Simulation summary

- rhombohedral copper gallium oxide in R-3m, keeping the CuAlO2 lattice: DFT-PBEsol computed Eg^dir 2.146 eV [measured: unstrained CuGaO2 (Pna21): band gap = 1.47 eV (powder, diffuse reflectance absorption edge)]